| compound | space group | case | functional | remark | result | observed |
|---|---|---|---|---|---|---|
| orthorhombic SrHfO₃ | No. 62 | +3.6% (001) biaxial strain, out-of-plane dimension fixed | PET-OMat-S (machine-learned potential) | - | E_strained − E_unstrained 37.24 meV/atom; average in-plane stress (tensile positive) 11.04 GPa | - |
| InAlO₃ | No. 8 | -1.5% uniaxial deformation along [001] | PW91 | doubtful | hole eff. mass (directional harmonic avg.) 3.468 mₑ | - |
| Sc₅Ni₁₅B | No. 123 | - | DFT-PBE | - | a-axis lattice constant 3.792 Å; unit cell dimension c 18.21 Å | - |
| Al4MgZnO8 | F-43m | -2% biaxial strain in the (111) plane | SevenNet-l3i5 (machine-learned potential) | - | E_strained − E_unstrained 10.35 meV/atom; average in-plane stress (tensile positive) -8.759 GPa | - |
| Hf3TiSSe7 | - | sheet | DFT-PBEsol | - | ionisation energy 5.36 eV | - |
| MoSSe | No. 187 | -0.8% uniaxial deformation along [1-100] | CHGNet 0.3.0+D3(BJ) (machine-learned potential) | - | minimum optical phonon frequency ω_min at the Γ point (imaginary modes negative) 20.39 1/cm | - |
| cubic ZnS | - | biaxially strained by +1.6% in the (001) plane | DFT-PBEsol | without LO-TO splitting | top zone-centre optical mode 275 1/cm | unstrained ZnS (F-43m): highest zone-centre phonon = 277.5 cm⁻¹ (16 K, Raman scattering) |
| Fe | No. 225 | - | MACE-MPA-0 (machine-learned potential) | - | bulk modulus K 64 GPa | Fe (bcc, Im-3m): bulk modulus = 160 GPa |
| FeNiB₂ | No. 38 | +1% uniaxial deformation along [010] | DFT-PBEsol | - | a-axis lattice constant 2.978 Å; cell parameter along the b axis 2.880 Å; unit cell dimension c 7.252 Å; volumetric mass density 7.269 g/cm³; average distance from each atom to its closest neighbor 1.945 Å; d_min(Ni–first shell) 2.064 Å | - |
| Ca₂Ti₂MnO₈ | No. 12 | biaxially strained by +2% in the (001) plane | r2SCANh | - | largest on-site spin moment 2.561 μB | - |
| GeIn₃SbSe₇ | No. 156 | - | HSEsol | - | calculated E_g^dir 0.961 eV | - |
| Hf₂TiMoO₈ | No. 10 | - | DFT-PBE | - | net magnetic moment μ 0.17 μB/atom | - |